Calculated properties

According to revPBE, Hf2WTiO8 (Pm, #6) (-2.4% biaxial strain in the (001) plane, other dimensions held) has a net magnetization of 0.0 μB per atom. At the PBE+U level, Cs3Mn2F7 (I4/mmm, #139) shows a net magnetization of 0.0 μB per atom. According to GGA-PBEsol, spinel CuCr2Se4 (+1.6% uniaxial strain along [001], other dimensions held) has a net magnetization of 0.7 μB per atom. When unstrained CuCr2Se4 (Fd-3m) is measured, the net moment is 0.719 μB/atom (give or take 0.13, at 4.2 K, by magnetisation measurement). According to GGA-PBE, AgCrTe2 (R3m, #160) has a net magnetization of 0.8 μB per atom. At the TPSS level, MnBN2 (P-3m1) (at 8 GPa) (remark: doubtful) shows a net magnetization of 0.2 μB per atom. At the r²SCAN level, VFeP2S6 (C2, #5) (at 1 GPa) shows a net magnetization of 0.1 μB per atom. At the GGA-PBE level, MnRhNiGe (F-43m) shows a net magnetization of 1.0 μB per atom. At the DFT-LDA level, a 2D form of nickel(II) oxide (+2% biaxial strain in its plane) shows a net magnetization of 0.5 μB per atom. At the GGA-PBE level, Fe20Pd3As6 (Fm-3m) shows a net magnetization of 1.6 μB per atom. According to DFT-LDA, FeTaTe4 (P2/m, #10) has a net magnetization of 0.2 μB per atom. At the DFT-LDA level, FeCoB2 (I-4m2, #119) shows a net magnetization of 0.4 μB per atom. At the GGA-PBE level, Sr2SnMnO6 (P4/mmm) (remark: not the ground state) shows a net magnetization of 0.3 μB per atom. According to GGA-PBEsol, PtMnSb (I-4m2) (remark: not the ground state) has a net magnetization of 0.0 μB per atom. Experiment gives PtMnSb (C1b, F-43m) a saturation moment per atom of 1.38 μB (0 K, slowly cooled from 850 C, ordered). According to r²SCAN, Pb2Ni2OF6 (Fd-3m, #227) has a net magnetization of 0.0 μB per atom. At the HSE level, CuIn2SnO6 (P-6m2, #187) (on the lattice of CdIn2SnO6) shows a net magnetization of 0.1 μB per atom. According to GGA-PBEsol, Cs2CoSe2 (Ibam) (-1.6% biaxial strain in the (100) plane) (remark: not the ground state) has a net magnetization of 0.6 μB per atom.